HSE06@PBE predicts that Ge₂Si₅C (I4̄, no. 82) has a computed band gap of 0.84 eV.

PBE predicts that a neutral Se vacancy (site 1 of 3) in a sheet of As2Se3 (30-atom cell, As-rich) has a defect formation energy of 0.76 eV.

PBEsol gives a neutral Nb vacancy defect (v_{Nb}) in TaNbAl₆ (P4/mmm, no. 123) (32-atom host supercell) a density of electronic states g(E) within roughly 0.4 eV on either side of the Fermi level of 0.255 states/eV per atom.

PBEsol predicts that Cu at the Mg position (Cu_{Mg}) in CaMgS₂ (R3̄m, no. 166) (1-in-7 replacement) has a total magnetization of the cell of 0.999 μB and a largest atomic spin magnetic moment of 0.387 μB.

PBE gives the Ge₃C (112̄0) surface (R3m, no. 160) (d_slab = 3.6 Å) an electron affinity χ of 4.00 eV.

LDA gives a (010) slab of lead sulfite (PbSO₃) (P2₁/m, no. 11) (d_slab = 10.6 Å) a VBM depth below vacuum of 6.45 eV.

PBEsol predicts that a (010)-oriented film of Pd₃P (≈7 Å thick, Pd → Au substitution at the outermost Pd sites) has a density of electronic states g(E) within roughly 0.2 eV on either side of the Fermi level of 0.377 states/eV per atom.

HSE06@PBE gives neutral interstitial O (Oᵢ) in InGa₃S₄ (P3m1, no. 156) (32-atom host supercell) a computed widest band gap in the vicinity of the Fermi level of 2.148 eV and a computed energy gap between occupied and unoccupied states of 2.148 eV.

PET-OMat-S (machine-learned potential) predicts that Ru2HgSi (P4/mmm) has a volume per atom of 15.1 Å^3/atom.

RPBE gives the β-tin nitride (0001) surface (d_slab = 5.2 Å) (remark: doubtful: it includes the strain energy of another functional's geometry) an E_surf of 1.27 J/m^2.

HSE06@PBE predicts that MgZn₃O₄ (Cm, no. 8) has a computed band gap of 3.13 eV. Measurements on MgZn3O4 (alloy, P63mc) find a band gap of 3.83 eV (film, optical absorption).

PET-OMAD-S (machine-learned potential) predicts that a neutral Ga vacancy defect (v_{Ga}) (site 1 of 3) in Ga₃AlN₂P₂ (P3m1, no. 156) (32-atom cell, chemical potentials of the pure elements) has a defect formation energy of 2.09 eV.

PBEsol gives SrCaPBr (P4/mmm) a volume per atom of 27.3 Å^3/atom.

PBEsol predicts that ZrCrRu₂ (P4/mmm, no. 123) has a density of electronic states g(E) within roughly 0.2 eV on either side of the Fermi level of 1.104 states/eV per atom, a mean carrier speed at the Fermi energy of 2.302 10⁵ m/s, a spin polarisation near the Fermi level of 73.85 % and a largest atomic spin magnetic moment of 2.227 μB.

SevenNet-0 (machine-learned potential) predicts that Rb₂BiSbAl₂O₇ (P3m1, no. 156) has a formation enthalpy of -2.13 eV per atom.

r2SCANh gives Ge3Si3N8 (R3) a computed widest band gap in the vicinity of the Fermi level of 4.222 eV and a computed energy gap between occupied and unoccupied states of 4.222 eV.

PBEsol gives Sc₃In₂GaN₆ (P2/m, no. 10) (remark: doubtful) a hole effective mass m_h* harmonically averaged over directions of 0.558 m₀.

WC predicts that the Co₃Si (0001) surface (P6₃/mmc, no. 194) (d_slab = 7.8 Å) (remark: doubtful: it includes the strain energy of another functional's geometry) has an E_surf of 2.52 J/m^2.

PBEsol gives the AlBN₂ (010) surface (Cm, no. 8) (d_slab = 5.3 Å) a VBM depth below vacuum of 5.11 eV.

PBE gives the ε-tantalum nitride (101̄0) surface (P6̄2m, no. 189) (d_slab = 10.6 Å) a mean NN distance of 2.029 Å, a slab thickness d between the centres of the outermost atoms of 9.027 Å and a minimum atomic pair distance r_min of 1.925 Å.

PBEsol predicts that the YPt₂Si₂ (100) surface (P4/nmm, no. 129) (d_slab = 6.3 Å) (remark: doubtful: it includes the strain energy of another functional's geometry) has an E_surf of 1.62 J/m^2.

r2SCAN+rVV10 gives silicon disulfide (SiS₂) (P2₁/c, no. 14) a volume per atom of 22.9 Å^3/atom. Measurements on SiS2 (I-42d) find a volume of 21.34 Å³/atom (diffraction).

PBE+D4 gives the hexagonal lanthanum oxide (0001) surface (P3̄m1, no. 164) (d_slab = 18.5 Å) an electron affinity χ of 1.58 eV. Experimentally, La2O3 (P-3m1) has an electron affinity of 1.9 eV.

PBEsol predicts that tungsten trioxide (WO₃) (R3̄m, no. 166) has a cell parameter a of 5.386 Å, a cell parameter along the c axis of 6.595 Å, a ρ of 6.970 g/cm³, a mean NN distance of 1.904 Å and a mean interatomic distance between tungsten and its 6 nearest neighbouring atoms of 1.904 Å. When WO3 (monoclinic, P21/c) is measured, the density is 7.2 g/cm³.

HSE06@PBE gives HfSSe (P3m1, no. 156) a computed smallest valence-to-conduction band gap at the same k-point of 2.498 eV.

r2SCAN+rVV10 gives P at the Te position (P_{Te}) (site 1 of 6) in Bi₃SbTe₆ (P1, no. 1) (1-in-18 replacement) (remark: doubtful: it includes the strain energy of another functional's geometry) a substitution energy of 1.44 eV.

r2SCAN gives the (100) surface of NaNO2 (Imm2) (5.3 Å film) a mean NN distance of 1.543 Å, a slab thickness d between the centres of the outermost atoms of 3.494 Å and a minimum atomic pair distance r_min of 1.264 Å.

PBEsol gives neutral antisite Pd on the Au sublattice (Pd_{Au}) in Pd₂Au (Immm, no. 71) (27-atom host supercell) (remark: doubtful) a density of electronic states g(E) within roughly 0.4 eV on either side of the Fermi level of 1.131 states/eV per atom.

SevenNet-0 (machine-learned potential) predicts that the Co₂Ni (0001) surface (P3̄m1, no. 164) (d_slab = 18.0 Å) has an E_surf of 1.85 J/m^2.

LDA predicts that the (010) surface of Ta2AsP (Imm2) (6.8 Å film) has a work function Φ of 4.97 eV.

PBEsol predicts that the In₃GaP₄ (010) surface (Cm, no. 8) (d_slab = 4.1 Å) has an electron affinity χ of 3.70 eV.

PBEsol predicts that the AgCoAl (110) surface (I4mm, no. 107) (d_slab = 10.2 Å) has a density of electronic states g(E) within roughly 0.2 eV on either side of the Fermi level of 0.734 states/eV per atom.